DFT results

W<sub>2</sub>Mo (P4/mmm)
functional: r2SCAN meta-GGA
phonon-induced electrical resistivity parallel to the basal plane at 300 K: 5.929 uOhm cm
c-axis electron-phonon resistivity at 300 K: 5.942 uOhm cm
λ<sub>e</sub>-ph: 0.305
electron mean free path at 300 K: 15.18 nm

Pd<sub>2</sub>AgZn<sub>6</sub> (P-62m)
functional: GGA-PBEsol
phonon-induced electrical resistivity parallel to the basal plane at 300 K: 7.994 uOhm cm
c-axis electron-phonon resistivity at 300 K: 15.77 uOhm cm
λ<sub>e</sub>-ph: 0.413
electron mean free path at 300 K: 11.33 nm

Ir<sub>5</sub>Rh (P4/mmm)
functional: GGA-PBEsol
phonon-induced electrical resistivity parallel to the basal plane at 300 K: 4.939 uOhm cm
c-axis electron-phonon resistivity at 300 K: 5.596 uOhm cm
λ<sub>e</sub>-ph: 0.391
electron mean free path at 300 K: 8.414 nm

LaB2C2 (I4/mcm), on the lattice of YB2C2
functional: GGA-PBEsol
phonon-induced electrical resistivity parallel to the basal plane at 300 K: 9.546 uOhm cm
c-axis electron-phonon resistivity at 300 K: 13.43 uOhm cm
λ<sub>e</sub>-ph: 0.332
electron mean free path at 300 K: 15.65 nm

Hf<sub>2</sub>NiAu (P4mm), in the Ti<sub>2</sub>NiAu lattice
functional: r2SCAN meta-GGA
phonon-induced electrical resistivity parallel to the basal plane at 300 K: 12.97 uOhm cm
c-axis electron-phonon resistivity at 300 K: 14.00 uOhm cm
λ<sub>e</sub>-ph: 0.251
electron mean free path at 300 K: 9.738 nm

IrAl (P3m1)
functional: GGA-PBEsol
phonon-induced electrical resistivity parallel to the basal plane at 300 K: 17.82 uOhm cm
c-axis electron-phonon resistivity at 300 K: 42.78 uOhm cm
λ<sub>e</sub>-ph: 0.520
electron mean free path at 300 K: 4.794 nm

HfTiSi (P-62m)
functional: r2SCAN meta-GGA
phonon-induced electrical resistivity parallel to the basal plane at 300 K: 58.09 uOhm cm
c-axis electron-phonon resistivity at 300 K: 13.52 uOhm cm
λ<sub>e</sub>-ph: 0.184
electron mean free path at 300 K: 8.657 nm

Zr3RhGa5 (P-62m)
functional: r2SCAN meta-GGA
phonon-induced electrical resistivity parallel to the basal plane at 300 K: 56.89 uOhm cm
c-axis electron-phonon resistivity at 300 K: 40.79 uOhm cm
λ<sub>e</sub>-ph: 0.387
electron mean free path at 300 K: 5.301 nm

Pt<sub>2</sub>Ge (P-62m), in the Ni<sub>2</sub>Ge lattice
functional: GGA-PBEsol
phonon-induced electrical resistivity parallel to the basal plane at 300 K: 12.37 uOhm cm
c-axis electron-phonon resistivity at 300 K: 6.433 uOhm cm
λ<sub>e</sub>-ph: 0.203
electron mean free path at 300 K: 19.86 nm

Ta<sub>2</sub>VC<sub>2</sub> (R-3m)
functional: GGA-PBEsol
phonon-induced electrical resistivity parallel to the basal plane at 300 K: 17.45 uOhm cm
c-axis electron-phonon resistivity at 300 K: 12.75 uOhm cm
λ<sub>e</sub>-ph: 0.372
electron mean free path at 300 K: 8.484 nm

V<sub>6</sub>CO<sub>2</sub> (P-31m)
functional: r2SCAN meta-GGA
phonon-induced electrical resistivity parallel to the basal plane at 300 K: 81.39 uOhm cm
c-axis electron-phonon resistivity at 300 K: 58.01 uOhm cm
λ<sub>e</sub>-ph: 0.872
electron mean free path at 300 K: 1.533 nm

cubic Laves phase ZrCo<sub>2</sub>, under uniaxial strain of +1.6% in the [001] direction
functional: GGA-PBEsol
phonon-induced electrical resistivity parallel to the basal plane at 300 K: 44.55 uOhm cm
c-axis electron-phonon resistivity at 300 K: 42.84 uOhm cm
λ<sub>e</sub>-ph: 0.530
electron mean free path at 300 K: 2.145 nm

CaVB<sub>4</sub> (P6/mmm), in the CaNbB<sub>4</sub> lattice
functional: GGA-PBEsol
phonon-induced electrical resistivity parallel to the basal plane at 300 K: 20.50 uOhm cm
c-axis electron-phonon resistivity at 300 K: 48.98 uOhm cm
λ<sub>e</sub>-ph: 0.410
electron mean free path at 300 K: 5.444 nm

ordered Mo<sub>0.5</sub>W<sub>0.5</sub>C (P6<sub>3</sub>/mmc)
functional: r2SCAN meta-GGA
phonon-induced electrical resistivity parallel to the basal plane at 300 K: 42.66 uOhm cm
c-axis electron-phonon resistivity at 300 K: 37.87 uOhm cm
λ<sub>e</sub>-ph: 0.462
electron mean free path at 300 K: 5.336 nm

TiVZn<sub>4</sub> (P4/mmm)
functional: r2SCAN meta-GGA
phonon-induced electrical resistivity parallel to the basal plane at 300 K: 13.60 uOhm cm
c-axis electron-phonon resistivity at 300 K: 23.55 uOhm cm
λ<sub>e</sub>-ph: 0.319
electron mean free path at 300 K: 8.132 nm

BaLi2AlS4 (I222)
functional: GGA-PBEsol
remark: doubtful
phonon-induced electrical resistivity parallel to the basal plane at 300 K: 296.6 uOhm cm
c-axis electron-phonon resistivity at 300 K: 619.4 uOhm cm
λ<sub>e</sub>-ph: 1.290
electron mean free path at 300 K: 1.402 nm

BaCaZn2Ge2 (P-3m1)
functional: r2SCAN meta-GGA
remark: doubtful
phonon-induced electrical resistivity parallel to the basal plane at 300 K: 86.91 uOhm cm
c-axis electron-phonon resistivity at 300 K: 427.6 uOhm cm
λ<sub>e</sub>-ph: 0.286
electron mean free path at 300 K: 12.39 nm

WRu<sub>3</sub> (P6<sub>3</sub>/mmc)
functional: r2SCAN meta-GGA
phonon-induced electrical resistivity parallel to the basal plane at 300 K: 37.23 uOhm cm
c-axis electron-phonon resistivity at 300 K: 19.46 uOhm cm
λ<sub>e</sub>-ph: 0.888
electron mean free path at 300 K: 3.332 nm

TaTiCN (P-6m2), in the TaWCN lattice
functional: GGA-PBEsol
remark: doubtful
phonon-induced electrical resistivity parallel to the basal plane at 300 K: 65.06 uOhm cm
c-axis electron-phonon resistivity at 300 K: 218.2 uOhm cm
λ<sub>e</sub>-ph: 1.110
electron mean free path at 300 K: 1.406 nm

CuInSb (P4/nmm), on the lattice of AuInSb
functional: r2SCAN meta-GGA
phonon-induced electrical resistivity parallel to the basal plane at 300 K: 18.82 uOhm cm
c-axis electron-phonon resistivity at 300 K: 26.92 uOhm cm
λ<sub>e</sub>-ph: 0.821
electron mean free path at 300 K: 5.752 nm

La2Ni3P4 (P-4m2)
functional: r2SCAN meta-GGA
phonon-induced electrical resistivity parallel to the basal plane at 300 K: 42.27 uOhm cm
c-axis electron-phonon resistivity at 300 K: 65.11 uOhm cm
λ<sub>e</sub>-ph: 0.458
electron mean free path at 300 K: 5.339 nm

Ru2PtIn (I4/mmm)
functional: r2SCAN meta-GGA
phonon-induced electrical resistivity parallel to the basal plane at 300 K: 24.90 uOhm cm
c-axis electron-phonon resistivity at 300 K: 33.90 uOhm cm
λ<sub>e</sub>-ph: 0.539
electron mean free path at 300 K: 3.912 nm

ZrTi<sub>2</sub>Ga<sub>4</sub> (I4/mmm)
functional: r2SCAN meta-GGA
phonon-induced electrical resistivity parallel to the basal plane at 300 K: 49.43 uOhm cm
c-axis electron-phonon resistivity at 300 K: 22.13 uOhm cm
λ<sub>e</sub>-ph: 0.443
electron mean free path at 300 K: 4.079 nm

CaAuSi3 (I4mm), on the lattice of CaCuSi3
functional: r2SCAN meta-GGA
phonon-induced electrical resistivity parallel to the basal plane at 300 K: 14.06 uOhm cm
c-axis electron-phonon resistivity at 300 K: 46.61 uOhm cm
λ<sub>e</sub>-ph: 0.478
electron mean free path at 300 K: 9.424 nm

HfCuSn (P-6m2)
functional: r2SCAN meta-GGA
phonon-induced electrical resistivity parallel to the basal plane at 300 K: 87.78 uOhm cm
c-axis electron-phonon resistivity at 300 K: 77.98 uOhm cm
λ<sub>e</sub>-ph: 0.352
electron mean free path at 300 K: 4.731 nm

VTa<sub>2</sub>B<sub>2</sub> (P4/mbm)
functional: r2SCAN meta-GGA
phonon-induced electrical resistivity parallel to the basal plane at 300 K: 10.84 uOhm cm
c-axis electron-phonon resistivity at 300 K: 7.755 uOhm cm
λ<sub>e</sub>-ph: 0.170
electron mean free path at 300 K: 16.56 nm

Hf<sub>2</sub>VAu (P4/mmm), in the Ti<sub>2</sub>VAu lattice
functional: r2SCAN meta-GGA
phonon-induced electrical resistivity parallel to the basal plane at 300 K: 21.37 uOhm cm
c-axis electron-phonon resistivity at 300 K: 26.27 uOhm cm
λ<sub>e</sub>-ph: 0.604
electron mean free path at 300 K: 3.856 nm

NbAuAl (P-6m2)
functional: GGA-PBEsol
phonon-induced electrical resistivity parallel to the basal plane at 300 K: 43.95 uOhm cm
c-axis electron-phonon resistivity at 300 K: 71.99 uOhm cm
λ<sub>e</sub>-ph: 0.436
electron mean free path at 300 K: 3.457 nm

PdAu<sub>3</sub> (I4/mmm)
functional: GGA-PBEsol
phonon-induced electrical resistivity parallel to the basal plane at 300 K: 2.118 uOhm cm
c-axis electron-phonon resistivity at 300 K: 1.948 uOhm cm
λ<sub>e</sub>-ph: 0.106
electron mean free path at 300 K: 49.96 nm

ZrIrAuZn (I-4m2)
functional: r2SCAN meta-GGA
remark: doubtful
phonon-induced electrical resistivity parallel to the basal plane at 300 K: 48.50 uOhm cm
c-axis electron-phonon resistivity at 300 K: 63.21 uOhm cm
λ<sub>e</sub>-ph: 0.163
electron mean free path at 300 K: 15.36 nm

Sc<sub>3</sub>Pd<sub>2</sub>Zn (P4/mmm)
functional: r2SCAN meta-GGA
phonon-induced electrical resistivity parallel to the basal plane at 300 K: 15.08 uOhm cm
c-axis electron-phonon resistivity at 300 K: 32.35 uOhm cm
λ<sub>e</sub>-ph: 0.350
electron mean free path at 300 K: 6.235 nm

Heusler ScPd<sub>2</sub>Sn, under uniaxial strain of +3% in the [001] direction
functional: GGA-PBEsol
phonon-induced electrical resistivity parallel to the basal plane at 300 K: 56.21 uOhm cm
c-axis electron-phonon resistivity at 300 K: 49.88 uOhm cm
λ<sub>e</sub>-ph: 0.772
electron mean free path at 300 K: 3.249 nm
observed: unstrained ScPd2Sn (Fm-3m): electron–phonon coupling constant = 0.52 (polycrystal, by McMillan's formula, inverted McMillan formula from Tc and the Debye temperature); unstrained ScPd2Sn (Fm-3m): resistivity = 86.38 μΩ cm (polycrystal, 300 K, ac van der Pauw four-probe)